| Crystal | Space group | Case | Functional | Remark | Result | experiment |
|---|---|---|---|---|---|---|
| K2WO4 | C2/m | - | HSE06 | - | atomic volume 18.8 Å3/atom | volume 18.36 Å³/atom (diffraction) |
| PbF$_{2}$ | No. 225 | at the r2SCAN geometry | r²SCAN with independent particles and HSE06's gap, at long wavelengths | - | refractive index n 1.80; optical anisotropy Δn 0.000 | refractive index 1.73 (cubic, at 2000 nm) |
| α-Na$_{3}$SbS$_{4}$ | - | - | AM05 | - | calculated E$_{g}$ 1.98 eV | - |
| K2EuSiSe5 | P21/c | - | rev-vdW-DF2 | in its own antiferromagnetic order | magnetization M 0.00 μ_B/atom | - |
| Cu2ZnGeSe4 | I-4 | - | SCAN | - | atomic volume 21.6 Å3/atom | Cu2ZnGeSe4 (I-42m): volume 21.73 Å³/atom (diffraction) |
| rock-salt YbS | - | - | AM05 | the same as its TO mode, since it is a metal in this method | ω$_{LO}$(q → 0) 237 cm⁻¹ | zone-centre LO phonon 276 cm⁻¹ (77 K, IR) |
| Ba3ThSe7 | Imm2 | - | HSE06 | - | atomic volume 31.9 Å3/atom | - |
| BaFe$_{12}$O$_{19}$ | No. 194 | - | r²SCANh | - | calculated lowest direct bandgap 2.62 eV | - |